SnTa2O6 in C2/c
functional: DFT (PBEsol)
V/N: 12.9 Å³ per atom
lab value: SnTa2O6 (Cc): volume 12.85 Å³/atom (diffraction)

ordered NiCd$_{0.5}$Zn$_{0.5}$Se$_{2}$ in I$\bar{4}$2m, tetragonal
functional: vdW-DF2
V/N: 24.8 Å³ per atom

ordered AgAl$_{0.5}$Ga$_{0.5}$Te$_{2}$ in Pc, monoclinic
functional: GAM
V/N: 33.7 Å³ per atom

Co1 Hf1 Ir1 Zr1 in F$\bar{4}$3m, cubic
functional: DFT (r2SCAN)
remark: not the ground state
V/N: 17.1 Å³ per atom